Simulation summary

At the DFT-LDA level, WSi3C4 (Amm2) (-4.5% biaxial strain in the (001) plane) shows a calculated band gap of 0.00 eV.
According to DFT-LDA, CsPdO6Br (P312, no. 149) (on the lattice of CsPdO6I) has a calculated band gap of 1.12 eV.
According to r2SCAN+D3(BJ)+SOC, NaBa4CuC2O10 (I-42m, no. 121) has a calculated band gap of 1.55 eV.
According to HSE, Mg4AuGa (I422) (on the lattice of Mg4CuGa) has a calculated band gap of 0.00 eV.
At the DFT-LDA level, RuRh2In (Fm-3m, no. 225) shows a calculated band gap of 0.00 eV.
According to GGA-PBEsol, MgHg5Se4Te2 (P31m, no. 157) has a calculated band gap of 0.00 eV.
According to r²SCAN, PdPtSb (F-43m, no. 216) has a calculated band gap of 0.00 eV.
At the HISS level, TiO2-II (Pbcn) (+2.4% uniaxial strain along [010], other dimensions held) shows a calculated band gap of 4.88 eV. In the lab, TiO2 (Pbcn) shows a band gap of 3.18 eV (powder, nanostructure, valence-loss EELS and UV-VIS diffuse reflectance).
According to optB88-vdW+U, KSrNb2O6 (P4/mmm, no. 123) has a calculated band gap of 0.00 eV.
At the HSE level, ordered Cd0.75Zn0.25Se0.75Te0.25 (Pm, no. 6) shows a calculated band gap of 1.56 eV.
At the LAK level, LaPdIrGe2 (I-4m2, no. 119) (on the lattice of LaCoIrGe2) shows a calculated band gap of 0.00 eV.
At the HSEsol+SOC level, HfGaS (P4/nmm, no. 129) shows a calculated band gap of 0.00 eV.
According to rSCAN, Hf2NbBi (P4/mmm, no. 123) (on the lattice of Hf2NbSb) has a calculated band gap of 0.00 eV.
At the r2SCANh level, InAlB2P4 (Pmm2) (at 7.5 GPa) shows a calculated band gap of 0.90 eV.
According to GW (G0W0@r2SCAN), Ba2AuSb (Fm-3m, no. 225) has a calculated band gap of 1.18 eV.
At the r²SCAN level, V3CN2 (Amm2) shows a calculated band gap of 0.00 eV.
At the HSE level, LaHfAs (P4/nmm) shows a calculated band gap of 0.00 eV.
At the GGA-PBEsol level, GaAlS3 (Cc, no. 9) shows a calculated band gap of 2.20 eV.
According to vdW-DF-cx, BaAgInGa2 (Imm2) has a calculated band gap of 0.00 eV.
At the HSE06+D3(BJ) level, WSnMo2S8 (P-6m2, no. 187) shows a calculated band gap of 0.45 eV.
According to DD-RSH-CAM, α-B (R-3m) (at 10 GPa) has a calculated band gap of 1.88 eV. When B (phase not stated) at ambient pressure is measured, the band gap is 1.55 eV (298 K).
According to HSE, LiNa2SbSeS3 (Cm, no. 8) has a calculated band gap of 2.73 eV.
According to B3PW91, ordered Mg0.5Cd0.5SnSb2 (I-4, no. 82) has a calculated band gap of 0.80 eV.
According to r²SCAN, TiNbMoCu (F-43m) has a calculated band gap of 0.00 eV.
According to HSEsol, CoRh3Si8 (Pm-3m, no. 221) has a calculated band gap of 0.00 eV.
At the DFT-LDA level, Fe3Ge (Pm-3m, no. 221) (-3% uniaxial strain along [111], other dimensions held) shows a calculated band gap of 0.00 eV.
According to GGA-PBEsol, ordered CdS0.25Se0.75 (R3m, no. 160) (+2% biaxial strain in the (0001) plane, other dimensions held) has a calculated band gap of 0.48 eV.
According to HSE, Hf3ZrIn2C2 (P3m1) has a calculated band gap of 0.00 eV.
At the HSE level, Zr2TaRh (P4/mmm) (on the lattice of Ti2TaRh) shows a calculated band gap of 0.00 eV.
According to HISS+SOC, YPd4CuGa2 (P4/mmm, no. 123) has a calculated band gap of 0.00 eV.
According to HSE, spinel CdIn2O4 (Fd-3m, no. 227) (-2.4% biaxial strain in the (111) plane) has a calculated band gap of 2.59 eV.
According to HSE, Ti2TaCd (Fm-3m, no. 225) has a calculated band gap of 0.00 eV.